According to PBE+D3(BJ), 2H-vanadium diselenide has a density of states within about 0.2 eV of the Fermi level of 0.386 states/eV per atom, a spin polarisation near the Fermi level of -31.95 %, a largest spin moment on one atom of 0.831 μB, a Drude plasma energy (mean over directions) of 1.883 eV, a Drude plasma energy (in the basal plane) of 1.968 eV and a Drude plasma energy (along c) of 1.698 eV.
According to DFT-PBEsol, KLaTi2O6 (space group P4/mmm) (-2.4% biaxial strain in the (001) plane) has an energy relative to the unstrained cell of 15.88 meV/atom and a mean in-plane stress, positive in tension of -9.000 GPa.
At the DFT-PBE level, Ni₃PdFe₃Mn (space group P4mm) (-1% uniaxial strain parallel to [110]) shows a mean transverse strain of 0.376 %.
At the revTPSS level, In₂LuSi (space group P4/mmm) (remark: doubtful: it includes the strain energy of another functional's geometry) shows a formation energy of -0.33 eV per atom.
According to DFT-r2SCAN, Ni₂OSI₂ (space group Pmm2) (shear strain of +3.6% between the [010] and [001] directions) has a density of states within about 0.2 eV of the Fermi level of 0.505 states/eV per atom.
At the DFT-PBEsol level, BSbO₄ (space group I4₁/amd) shows a bulk modulus of 220 GPa.
According to DFT-PBEsol, HfGeSi₂O₈ (space group Imm2) (ε_biax = +2% in the (001) plane) has a volume of 9.8 Å³ per atom.
According to vdW-DF-cx, Cu₅In₃O₄ (space group C2) (ε_biax = -1% in the (001) plane) has a computed band gap of 0.00 eV.
At the EAM (force field) level, 2H-silver (ε_biax = +0.75% in the (0001) plane) shows an energy relative to the unstrained cell of 1.133 meV/atom and a mean in-plane stress, positive in tension of 1.385 GPa.
At the PET-OMAD-S (machine-learned potential) level, Zn₂CaNSb (space group Pmmm) shows a shear modulus (Hill average) of 42.66 GPa, a Young's modulus (Hill average) of 107.4 GPa, a Poisson's ratio (Hill average) of 0.259, a longitudinal speed of sound in a polycrystal of 4.730 km/s, a transverse speed of sound in a polycrystal of 2.699 km/s and an elastic Debye temperature of 344.7 K.
According to MACE-MPA-0 (machine-learned potential), Al₄YPr (space group F-43m) (ε_biax = +2% in the (001) plane) has a volume of 21.9 Å³ per atom.
At the vdW-DF-cx level, SnPbTe₂ (space group P4/mmm) (+1.6% uniaxial strain parallel to [001]) shows a computed band gap of 0.15 eV.
According to PBE+D3(BJ), PtHfSe₄ (space group P2/m) (+2% biaxial strain parallel to (100), zero out-of-plane strain) has an energy relative to the unstrained cell of 7.170 meV/atom and a mean in-plane stress, positive in tension of 2.525 GPa.
At the DFT-PBEsol level, YScInN3 (space group Imm2) shows a computed band gap of 1.11 eV.
According to DFT-PBE, SnTiBa₂O₆ (space group P4/mmm) (ε_biax = -2% in the (001) plane) has an energy relative to the unstrained cell of 11.20 meV/atom and a mean in-plane stress, positive in tension of -6.513 GPa.
According to RPBE, cubic sodium sulfide (ε_biax = -1.6% in the (001) plane) has a lowest optical phonon at the zone centre (negative if imaginary) of 188.6 cm⁻¹.
According to DFT-PBE, Si₃Ge₃N₈ (space group Pm) (ε_biax = +1.2% in the (001) plane) (remark: doubtful) has an energy relative to the unstrained cell of 3.807 meV/atom.
According to DFT-r2SCAN, ZrHf₃O₈ (space group P-42m) (ε_biax = -1.5% in the (001) plane) has a lattice constant a of 4.991 Å, a lattice constant c of 5.247 Å, a density of 9.587 g/cm³, a mean distance to the nearest neighbour of 2.044 Å, a shortest distance from Zr to its first shell of neighbours of 2.059 Å and a longest distance from Zr to its first shell of neighbours of 2.059 Å.
At the PET-OMat-S (machine-learned potential) level, AlAgLi₂ (space group F-43m) (remark: without LO-TO splitting) shows a highest zone-center phonon of 383 cm⁻¹.
At the rev-vdW-DF2 level, Sn₂AsI (space group Pmc2₁) (-2.4% uniaxial strain parallel to [001]) shows a longest distance from As to its first shell of neighbours of 2.787 Å and a mean transverse strain of 0.506 %.
According to DFT-PBEsol, Cd₈S₃Te₅ (space group P3m1) (-1% uniaxial strain parallel to [0001]) has a mean transverse strain of 0.325 %.
When NbSrO3 (Pm-3m) is measured, a = 4.02 Å (cubic perovskite). According to DFT-PBEsol, cubic NbSrO₃ has a density of 5.872 g/cm³, a mean distance to the nearest neighbour of 2.173 Å, a lattice constant a of 4.013 Å and a mean distance from the Nb site to its 6 nearest neighbours of 2.006 Å.
According to rev-vdW-DF2, Bi₄SnTe₇ (space group P-3m1) (ε_biax = +1.5% in the (0001) plane) has an energy relative to the unstrained cell of 2.850 meV/atom and a mean in-plane stress, positive in tension of 0.878 GPa.
At the PBE+U level, FeLi₂F₄ (space group P4₁22) shows a lattice constant a of 6.012 Å and a lattice constant c of 8.582 Å.
At the HSE06@PBE level, Hf3ZrS4Se4 (space group P3m1) shows a computed band gap of 1.31 eV.
According to AM05, a nanosheet of NbS₂ (niobium disulfide) (remark: without LO-TO splitting) has a highest zone-center phonon of 388 cm⁻¹.
At the DFT-HSE06 level, a nanosheet of Ge₂SSe shows an ionization energy of 4.56 eV.
According to PET-OMat-S (machine-learned potential), AlCuSiSe₄ (space group I-4) (ε_biax = +1.5% in the (001) plane) has a lowest optical phonon at the zone centre (negative if imaginary) of 70.49 cm⁻¹.
According to DFT-PBEsol, AgFeO₂ (silver ferrite) (space group C2/m) (same cell size and shape as NaFeO₂) has a density of states within about 0.4 eV of the Fermi level of 0.736 states/eV per atom and a largest spin moment on one atom of 3.150 μB.
According to DFT-PBE, NiVGeSi (space group Pmn2₁) has a magnetic moment of 0.21 μB per atom.
In the lab, AlAs (F-43m) shows a volume of 22.67 Å³/atom (diffraction). At the DFT-PBEsol level, wurtzite AlAs (space group P63mc) shows a volume of 22.9 Å³ per atom.
According to DFT-r2SCAN, Bi₂Ag₂Au (space group Cmce) (at a pressure of 1 GPa) has a longest distance from Ag to its first shell of neighbours of 3.010 Å and a change in volume of -1.392 %.